DFT results

According to PW91, Zn3SSeTe (P3m1) (remark: without LO-TO splitting) has a highest zone-center phonon frequency of 300 cm⁻¹.
At the DFT-PBEsol level, HfMoN₂ (P-6m2, No. 187) (ε_biax = -2% in the (0001) plane) (remark: without LO-TO splitting) shows a highest zone-center phonon frequency of 510 cm⁻¹.
At the MACE-MPA-0+D3(BJ) (machine-learned potential) level, CdHgSSe (R3m, No. 160) (remark: without LO-TO splitting) shows a highest zone-center phonon frequency of 237 cm⁻¹.
At the SevenNet-0 (machine-learned potential) level, GeSi3O8 (C2/m) (remark: without LO-TO splitting) shows a highest zone-center phonon frequency of 912 cm⁻¹.
At the SevenNet-l3i5 (machine-learned potential) level, Ru₆GaSn (P-6m2, No. 187) (remark: without LO-TO splitting) shows a highest zone-center phonon frequency of 217 cm⁻¹.
At the DFT-PBEsol level, RbCdSb (P4/nmm) (+2.4% biaxial strain in the (001) plane) (remark: without LO-TO splitting) shows a highest zone-center phonon frequency of 134 cm⁻¹.
According to MACE-MPA-0 (machine-learned potential), Co3Ag (Imm2) (remark: without LO-TO splitting) has a highest zone-center phonon frequency of 242 cm⁻¹.
At the CHGNet 0.3.0+D3(BJ) (machine-learned potential) level, InTe (R3m, No. 160) (remark: doubtful: it relaxed to a cell whose proportions differ from the given one's by over 8%; without LO-TO splitting) shows a highest zone-center phonon frequency of 176 cm⁻¹.
According to PET-OMAD-S (machine-learned potential), NaNbS₂ (P6₃/mmc, No. 194) (under biaxial strain of +3% in the (10-10) plane, other dimensions fixed) (remark: without LO-TO splitting) has a highest zone-center phonon frequency of 378 cm⁻¹.
At the DFT-PBEsol level, marcasite-type RuP₂ (+2% [100] uniaxial strain) (remark: without LO-TO splitting) shows a highest zone-center phonon frequency of 503 cm⁻¹.
At the DFT-PBEsol level, SrTiO₃ (R3m, No. 160) (remark: without LO-TO splitting) shows a highest zone-center phonon frequency of 545 cm⁻¹. Experiment gives SrTiO3 (cubic perovskite, Pm-3m) a highest zone-centre phonon of 546 cm⁻¹ (earlier experimental reports).
At the rigid-ion Morse (force field) level, BaTiO₃ (Amm2, No. 38) (under uniaxial strain of +3% in the [010] direction, other dimensions fixed) (remark: doubtful; without LO-TO splitting) shows a highest zone-center phonon frequency of 634 cm⁻¹. In experiments on unstrained BaTiO3 (Amm2), the highest zone-centre phonon is 532 cm⁻¹ (Raman scattering).